Simulation summary

PET-OMat-S (machine-learned potential) predicts that Hg2ZnSeTe2 (space group Imm2) (at 3 GPa) has an average volume per atom of 30.2 A^3/atom.

MS-B86bl predicts that SrCaY4Ag4Au2 (space group Imm2) has a density of states N(E) averaged over approximately E_F ± 0.4 eV of 0.657 states/eV per atom and a mixing energy relative to CaY2Ag2Au and SrY2Ag2Au in the I4mm structure of 3.551 meV per atom.

M05-2X predicts that Zn6Te5S (space group Cm) (+2% biaxial strain in the (001) plane) has a computed E_gap of 3.98 eV.

AM05 predicts that CsBeSb (space group P-6m2) has a lowest optical phonon frequency at Γ (imaginary shown as negative) of 58.01 cm^-1.

DFT-r2SCAN gives Al3GaSe6 (space group Cm) a total (electronic + ionic) dielectric constant of 7.1.

DFT-HSE06 gives KHBr2 (space group R-3m) a formation enthalpy of -1.12 eV/atom.

DFT-r2SCAN predicts that Be3Cd2STe4 (space group Cm) has a hole effective mass (harmonic mean over directions) of 0.391 m0, a maximum zone-centre phonon frequency ω_max of the modelled cell of 513.9 cm^-1 and a mixing energy relative to Be5STe4 and Cd5STe4 in the Imm2 structure of 59.94 meV per atom.

DFT-r2SCAN predicts that Sr2MgZr3N6 (space group C2/m) has a density of 5.592 g/cm^3, an avg. NN distance r_NN of 2.305 Å, a unit-cell parameter a of 5.784 Å, a cell length b of 10.02 Å, a unit-cell edge length c of 6.022 Å and a conventional unit-cell parameter β of 108.6 deg.

DFT-PBEsol gives A15 V3Au (-0.8% biaxial strain in the (110) plane) a lowest optical phonon frequency at Γ (imaginary shown as negative) of 84.73 cm^-1.

DFT-r2SCAN predicts that TeO3 (space group R-3c) (+3% uniaxial strain along [0001]) has a unit-cell parameter a of 4.883 Å, a unit-cell edge length c of 13.47 Å, a density of 6.290 g/cm^3, an avg. NN distance r_NN of 1.924 Å, a distance from tellurium to the closest atom in its first coordination shell of 1.924 Å and a maximum distance from Te to its first-shell neighbors of 1.924 Å. When unstrained TeO3 (R-3c) is measured, a = 4.901, c = 13.03 Å (powder X-ray diffraction) and the density is 5.1 g/cm³.

PBEsol+D3(BJ) gives CaAg2S2 (space group P-3m1) an average volume per atom of 19.2 A^3/atom.

HISS predicts that Al2Ga2P2BiSb (space group Pmm2) (remark: without LO-TO splitting) has an ω_max(Γ) of 406 cm^-1.

PBEsol+DMFT gives MnGa4 (space group Im-3m) a maximum long-time d-shell magnetic moment in the paramagnetic phase of 0.664 μ_B, a maximum short-time (τ = 0) d-shell moment of 2.009 μ_B and a quasiparticle mass enhancement of 1.695.

PET-MAD-S 1.6 (machine-learned potential) gives Sc6Zn2Al3In (space group I4mm) a modulus of rigidity (Hill average) of 42.13 GPa, an E_VRH of 105.9 GPa, a maximum zone-centre phonon frequency ω_max of the modelled cell of 302.9 cm^-1, a mixing energy relative to Sc3ZnAl2 and Sc3ZnIn2 in the P4/mmm structure of 5.273 meV per atom, a VRH Poisson's ratio of 0.257 and a longitudinal sound velocity v_l (polycrystalline) of 5.527 km s⁻¹.

DFT-r2SCAN gives CaMgZnAl (space group F-43m) (at 1.5 GPa) an average volume per atom of 20.4 A^3/atom.

DFT-PBEsol predicts that TiGeO4 (space group Cmmm) (at 5 GPa) (remark: doubtful: two programs disagree under PBEsol) has a lattice thermal conductivity (κ_xx + κ_yy + κ_zz)/3 at room temperature of 22.49 W/(m·K) and a Tr(κ_L)/3 at room temperature with zero isotopic mass variance of 22.93 W/(m·K).

HSEsol+SOC gives 1T-CoTe2 an average volume per atom of 21.8 A^3/atom. In the lab, CoTe2 (Pnnm) shows a volume of 21.60 Å³/atom (diffraction).

DFT-PBEsol gives Mo3B4 (space group Immm) a bulk modulus K of 326 GPa.

MACE-MPA-0 (machine-learned potential) gives ScZrTi2Sb2 (space group I4mm) (remark: without LO-TO splitting) an ω_max(Γ) of 241 cm^-1.

PET-OMat-S (machine-learned potential) gives TaNbRu3 (space group Cmcm) a transverse wave speed c_T in a polycrystalline solid of 2.389 km s⁻¹ and a Debye characteristic temperature from elastic data of 318.3 K.

DFT (LDA) predicts that Li2CdGeSe2Te2 (space group Fmm2) (+1% biaxial strain in the (010) plane) has an average volume per atom of 26.2 A^3/atom.

DFT-HSE06 gives Ge9Si (space group R3m) (remark: doubtful) a CBM effective mass of 0.07 m0.

WC gives gamma′-Ni3Al (space group Pm-3m) (+1.6% biaxial strain in the (001) plane) a net magnetization of 0.10 μB/atom. When unstrained Ni3Al (L12, Pm-3m) is measured, the saturation moment per atom is 0.0575 μB.

DFT-PBEsol gives Nb5Pb (space group Cmmm) (remark: without LO-TO splitting) an ω_max(Γ) of 236 cm^-1.